Within PET-OMat-S (machine-learned potential), As2 Ir2 Sr1 (space group I4/mmm, #139) is found to have a cell volume per atom of 20.5 Å^3/atom. Within MACE-MPA-0+D3(BJ) (machine-learned potential), Cd1 Hg1 Mg3 Se1 Te4 (space group Cm, #8) is found to have a cell volume per atom of 32.7 Å^3/atom. Within r²SCAN, La3Bi2Se (space group P-3m1) is found to have a cell volume per atom of 34.0 Å^3/atom. N3 W1 Y1 (space group Ama2, #40) was studied in HSE, where its cell volume per atom equals 14.7 Å^3/atom. Within r²SCAN, Bi4 Cs1 Rb3 Sn4 (space group Cm, #8) is found to have a cell volume per atom of 41.9 Å^3/atom. As measured, Cl1 H2 Nd1 O2 (P21/m) has a volume of 12.51 Å³/atom (141 K, diffraction). Within GGA-PBEsol, Cl1 H2 Nd1 O2 (space group P21/m, #11) is found to have a cell volume per atom of 12.1 Å^3/atom. Within r²SCAN, Be2 Ge4 Mg1 N8 Zn1 (space group Pm, #6) is found to have a cell volume per atom of 10.4 Å^3/atom. SnGe2C3Si2 (space group P1) was studied in GGA-PBEsol, where its cell volume per atom equals 14.3 Å^3/atom. Ag1 As1 Cu2 S4 (space group Pmn21, #31) was studied in HSE, where its cell volume per atom equals 19.8 Å^3/atom. Co1 Si1 Zr2 (space group Pmc21, #26) was studied in SevenNet-l3i5 (machine-learned potential), where its cell volume per atom equals 17.3 Å^3/atom. Sn1 V4 W1 (space group Cmmm, #65) was studied in PET-MAD-S 1.6 (machine-learned potential), where its cell volume per atom equals 15.0 Å^3/atom. Within GGA-PBEsol, Tb1 Zn3 (space group Pnma, #62) is found to have a cell volume per atom of 17.5 Å^3/atom. Within r²SCAN, double perovskite Sr2CrNbO6 (remark: not the ground state) is found to have a cell volume per atom of 12.3 Å^3/atom. Within r²SCAN, Na2Pb2S3 (space group C2/m) is found to have a cell volume per atom of 28.7 Å^3/atom. Within HSE, S1 Se3 Sn1 Zn2 (space group Cm, #8) is found to have a cell volume per atom of 25.0 Å^3/atom. Within HSE, Mg2Cd4S4TeSe (space group Cm) is found to have a cell volume per atom of 26.6 Å^3/atom. Within GGA-PBEsol, Ge4 Ti3 Zr2 (space group P21/c, #14) is found to have a cell volume per atom of 16.7 Å^3/atom. Within PET-OMat-S (machine-learned potential), Ir4 Nb1 Ta1 (space group P1, #1) is found to have a cell volume per atom of 15.6 Å^3/atom. Within r²SCAN, Ba1 Ge1 Ni2 (space group R-3m, #166) is found to have a cell volume per atom of 20.5 Å^3/atom. Within PET-MAD-S 1.6 (machine-learned potential), Nb3AsS6 (space group P21/m) is found to have a cell volume per atom of 18.7 Å^3/atom. Co4 Si4 Ta1 Ti3 (space group Pmm2, #25) was studied in GGA-PBEsol, where its cell volume per atom equals 12.7 Å^3/atom. Y4Sn3Si5 (space group C2) was studied in PET-OMAD-S (machine-learned potential), where its cell volume per atom equals 22.4 Å^3/atom. Within r²SCAN, Ge1 Pb4 Se5 (space group I4, #79) is found to have a cell volume per atom of 28.4 Å^3/atom. Cu1 Li5 O4 (space group C2/m, #12) was studied in r²SCAN, where its cell volume per atom equals 9.3 Å^3/atom.